Simulation summary

Formula & Symmetry & System & expt. & Theory & Remark & Result \\
\hline
ordered InP0.4As0.6 & No. 160 & - & InP0.4As0.6 (alloy, F-43m): band gap = 0.79 eV (film, 77 K, photoluminescence) & optB88-vdW & - & calculated band gap 0.0 eV \\
ordered InTe0.5S0.5 & No. 166 & - & - & GGA-PBE & - & density of states within about 0.2 eV of the Fermi level 0.521 states/eV per atom; mean Fermi velocity 6.894 10⁵ m/s \\
CdZnSeTe & P3m1 & - & - & Stillinger-Weber (force field) & - & volume 28 Å³/atom \\
Ge3Si3N8 & Pm & +1.5% biaxial strain in the (001) plane & - & MACE-MPA-0+D3(BJ) (machine-learned potential) & - & energy relative to the unstrained cell 6.092 meV/atom; mean in-plane stress, positive in tension 5.560 GPa \\
Fe1 Mn1 Ni1 & No. 107 & +0.75% [001] uniaxial strain & - & GGA-PBE & not the ground state & lattice constant a 2.439 Å; lattice constant c 11.22 Å; density 8.434 g/cm³; mean distance to the nearest neighbour 2.439 Å; shortest distance from Ni to its first shell of neighbours 2.439 Å; longest distance from Ni to its first shell of neighbours 2.543 Å \\
ordered Si0.25Ge1.75Mo & No. 6 & (001)-plane biaxial strain: +1% & - & rev-vdW-DF2 & - & volume 16 Å³/atom \\
S2 Zr1 & No. 225 & - & - & GGA-PBEsol & doubtful & density of states within about 0.2 eV of the Fermi level 0.200 states/eV per atom \\
TlInSSe & P4/mmm & - & - & PET-OMat-S (machine-learned potential) & - & volume 26 Å³/atom \\
C6 Fe21 V1 W1 & No. 216 & - & - & GGA-PBE & - & magnetic moment 1.2 μB/atom \\
C1 Sn1 & No. 156 & - & - & LDA & - & density of states within about 0.2 eV of the Fermi level 0.234 states/eV per atom \\
Ge1 Ni3 Pd3 Si2 & No. 174 & - & - & SevenNet-l3i5 (machine-learned potential) & without LO-TO splitting & highest zone-center phonon 350 cm-1 \\
Au1 Bi1 O2 & No. 99 & with the lattice vectors of AgBiO2 & - & optB88-vdW & doubtful & density of states within about 0.2 eV of the Fermi level 0.166 states/eV per atom \\